Crystal & Space group & Case & Functional & Remark & Computed band gap E$_g$ [eV] & experimental value \\
\hline
Co$_2$NiSi & No. 225 & - & LDA & - & 0.00 & - \\
yttrium metaborate (YB$_3$O$_6$) & No. 72 & -1.2% biaxial strain in the (100) plane & LDA & - & 4.82 & - \\
Na2Si2O5 & P4/mmm & -0.5% biaxial strain in the (100) plane & HSEsol & - & 2.80 & - \\
W$_3$S$_4$Se$_2$ & - & freestanding sheet, +2.4% biaxial strain in its plane & HSE06@PBE & - & 1.72 & - \\
theta-Al2O3 & C2/m & -1% biaxial strain in the (001) plane & PBE & - & 4.57 & unstrained Al2O3 (θ, C2/m): band gap = 7.4 eV \\
ordered MoS$_{1.5}$Se$_{0.5}$ & No. 156 & +3.6% uniaxial strain along [11-20] & GLLB-SC & - & 0.80 & MoS1.5Se0.5 (alloy, P63/mmc): optical gap = 1.79 eV (1 layer, photoluminescence) \\
Si$_2$GeO$_6$ & No. 5 & - & rev-vdW-DF2 & - & 4.49 & - \\
GaIn$_5$P$_6$ & No. 6 & - & HSE06 & - & 1.33 & - \\
Ni$_2$FeO$_4$ & No. 227 & -1.5% biaxial strain in the (001) plane & PBEsol & doubtful & 0.00 & - \\
ordered Ga$_{0.5}$Al$_{0.5}$Sb & No. 160 & - & GW (G₀W₀@PBE) & - & 0.89 & - \\
delafossite RhCuO$_2$ & No. 166 & - & GW (G₀W₀@PBE) & - & 1.41 & optical gap = 1.9 eV (roughly, at an unstated temperature, by diffuse reflectance, on a powder) \\
Mo$_2$WTaGe$_4$Si$_4$ & No. 44 & at 10 GPa & PBE & - & 0.00 & - \\
zirconium(III) bromide (ZrBr$_3$) & No. 193 & +0.8% biaxial strain in the (11-20) plane & PBE+D3(BJ) & - & 0.00 & - \\
cesium hexaiodostannate(IV) double perovskite & - & -1.5% uniaxial strain along [111] & TPSS & - & 0.36 & - \\
ScGe$_2$SbTe$_5$ & No. 156 & -2% biaxial strain in the (0001) plane & LDA & - & 0.31 & - \\
Al$_7$Cu & No. 47 & - & WC & - & 0.00 & - \\